Simulation summary

Zr4CrN5 [R-3m] (uniaxial ε_[0001] = +3.6%, ε⊥ = 0) was studied in r2SCAN, where its theoretical band gap equals 0.00 eV.
As measured, Zn2NF (phase not stated) has a band gap of 2.8 eV. Within HSE06, Zn2NF [Fd-3m] is found to have a theoretical band gap of 0.75 eV.
Within r2SCAN+SOC, Ti2GaN [P63/mmc] (+1.6% uniaxial strain along [1-100]) is found to have a theoretical band gap of 0.00 eV.
Within HSE06, Mo3S5Se [R3] is found to have a theoretical band gap of 1.17 eV.
Zr8W [I4/mmm] (under biaxial strain of -1% in the (001) plane) was studied in HSE06, where its theoretical band gap equals 0.00 eV.
ordered K0.25Rb0.75LiTe [Fmm2] was studied in HSE06, where its theoretical band gap equals 3.11 eV.
ZrV2N [P4/nmm] was studied in PBEsol+DMFT, where its theoretical band gap equals 0.00 eV.
pyrite-type GeN2 ([111] axis strained uniaxially by -1%) was studied in evGW@r2SCAN, where its theoretical band gap equals 4.49 eV.
Experiment gives Zn3N2 (cubic anti-bixbyite, Ia-3) an optical gap of 1.32 eV (film, optical transmittance and reflectance). Zn3N2 [I4/mmm] was studied in OFR2, where its theoretical band gap equals 0.00 eV.
Within PBEsol, TaAg3 [I4/mmm] (in the TaPd3 lattice) is found to have a theoretical band gap of 0.00 eV.
Within PBEsol, a free-standing 2D crystal of WTeO6 is found to have a theoretical band gap of 0.00 eV.
Measurements on BaS (Fm-3m) find a band gap of 3.81 eV (an indirect gap, at an unstated temperature). rocksalt BaS [Fm-3m] was studied in GW (G0W0 from HSE06), where its theoretical band gap equals 3.89 eV.
Measurements on ScNbO4 (P2/c) find an optical gap of 4.8 eV (from a fit with excitons, not a Tauc plot, at room temperature, by diffuse reflectance, on a powder). ScNbO4 [C2/c] was studied in PBEsol, where its theoretical band gap equals 3.29 eV.
Ag2CdSnSSe3 [Aem2] was studied in WC, where its theoretical band gap equals 0.00 eV.
Within rev-vdW-DF2, ordered Ge0.75Si0.25C [P-6m2] (uniaxial ε_[11-20] = +2%, ε⊥ = 0) is found to have a theoretical band gap of 1.32 eV.
Within mBEEF, CaLaIn4 [F-43m] is found to have a theoretical band gap of 0.00 eV.
Experiment gives unstrained CuCr2Se4 (spinel, Fd-3m) a band gap of 0 eV (metallic, no gap). Within HSE06, CuCr2Se4 [Fd-3m] ([111] axis strained uniaxially by -2.25%) is found to have a theoretical band gap of 0.00 eV.
Cr3FeS4 [I-42m] (on the lattice of Cu3FeS4) was studied in r2SCAN, where its theoretical band gap equals 0.00 eV.
Within B1WC, CsKCdPb [Ama2] is found to have a theoretical band gap of 0.84 eV.
ordered Sn0.625Ge0.375O [P4mm] (under biaxial strain of -0.75% in the (001) plane) was studied in r2SCAN, where its theoretical band gap equals 0.23 eV.
C3H5N3O8 [Cmc21] (-1% biaxial strain in the (001) plane) was studied in revPBE0, where its theoretical band gap equals 6.42 eV.
Within HSE06, Ni5Sn2 [P4/mmm] is found to have a theoretical band gap of 0.00 eV.
Within HISS, Nb4Mn4Ni4Tl3Ga [P-43m] (remark: not the ground state) is found to have a theoretical band gap of 0.00 eV.
SrZnS2O8 [P-3] was studied in HSE06, where its theoretical band gap equals 7.25 eV.